Ge2Si3 (Imm2, #44), under uniaxial strain of +1% in the [001] direction / HSE03 / computed band gap 0.9 eV
Ga3P2Sb (P3m1, #156) / DFT (PBE) (remark: doubtful: it includes the strain energy of another functional's geometry) / energy of formation -0.3 eV per atom
WMoS4, sheet, +1.5% uniaxial strain along a shortest lattice vector / DFT (PBEsol) / electron affinity 4.1 eV
Cd2AsI (R3m), on the lattice of Cd2AsBr / PBE+D3(BJ) (remark: doubtful) / shear modulus (Hill average) 7.63 GPa / Young's modulus (Hill average) 21.13 GPa / elastic constant C11 61.61 GPa / elastic constant C12 42.08 GPa / elastic constant C13 10.99 GPa / elastic constant C33 40.86 GPa
RuCo3 (Cmc21, #36) / SevenNet-0 (machine-learned potential) / bulk modulus 206 GPa
Mn2P2O7 (P21/c) / DFT-LDA (remark: not the ground state) / largest spin moment on one atom 4.048 μB / energy relative to the C2/m structure -0.12 meV/atom
RbPbI2Br (Pmmm, #47), optimization started from an orthorhombic Pmmm cell / PET-OMat-S (machine-learned potential) / energy of formation -1.2 eV per atom
WTaS3Se, sheet / DFT (PBE) / mean distance to the nearest neighbour 2.459 Å / height between the outermost atoms 3.281 Å / lattice constant a 3.305 Å / lattice constant b 5.734 Å / mean distance from the Ta site to its 6 nearest neighbours 2.506 Å
Ta2O5 (Pmmn, #59) / DFT-LDA / energy relative to the I4/mmm structure -187.3 meV/atom
Fe2Ni3 (P-3m1, #164), -1.5% isotropic strain within the (0001) plane / PET-OMat-S (machine-learned potential) / energy relative to the unstrained cell 4.431 meV/atom / mean in-plane stress, positive in tension -1.441 GPa
BaCeO2F2 (R3m), +0.5% biaxial strain in the (10-10) plane / DFT (PBE) / lattice constant c 20.97 Å / density 5.658 g/cm³ / mean distance to the nearest neighbour 2.353 Å / shortest distance from O to its first shell of neighbours 2.062 Å / longest distance from O to its first shell of neighbours 2.921 Å / strain normal to the (10-10) plane -0.612 %
Cs6Gd4Hg12Tl (Immm) / PBE+U / volume 36 Å³ per atom
pyrite PdSe2, pressure: 3 GPa / DFT (PBEsol) / density of states within about 0.4 eV of the Fermi level 0.550 states/eV per atom / enthalpy relative to the octahedral (1T) structure 37.06 meV/atom
BaTiO3 (Amm2) / DFT (PBE) / volume 13 Å³ per atom [measured: volume = 12.87 Å³/atom (diffraction)]
Ba2VNbO6 (P4/mmm) / MACE-MPA-0 (machine-learned potential) / shear modulus (Hill average) 73.62 GPa / Young's modulus (Hill average) 187.9 GPa / elastic constant C11 246.2 GPa / elastic constant C12 98.17 GPa / elastic constant C13 96.83 GPa / elastic constant C33 191.3 GPa
WMoCo6 (P-6m2) / r2SCAN meta-GGA / net moment 0.5 μB per atom
orthorhombic perovskite KNbO3, initial space group Amm2 / AM05 (remark: doubtful: it includes the strain energy of another functional's geometry) / energy relative to the R3m structure 0.27 meV/atom
Li4AlGa3O8 (P1, #1), +2.4% biaxial (001) strain at constant perpendicular cell length / DFT (PBEsol) / energy relative to the unstrained cell 7.285 meV/atom / mean in-plane stress, positive in tension 4.846 GPa
Pt3Cu3Al2 (R-3m, #166) / PET-OMat-S (machine-learned potential) / energy of formation -0.4 eV per atom
ScN (P63/mmc, #194), +0.75% isotropic strain within the (0001) plane / DFT-LDA (remark: doubtful: the gap is so narrow that the bands may be inverted) / mean electron mass 0.32 electron masses
SnPtSe4, sheet / r2SCAN meta-GGA / computed smallest direct gap 1.487 eV
SrZnF4 (Cmc21, #36) / AM05 / mean electron mass 0.52 electron masses
AlN (Fm-3m, #225), -3% isotropic strain within the (001) plane / MEAM (force field) / lowest optical phonon at the zone centre (negative if imaginary) 178.7 cm⁻¹
Mn2SbVO6 (P-1, #2) / r2SCAN meta-GGA / largest spin moment on one atom 4.510 μB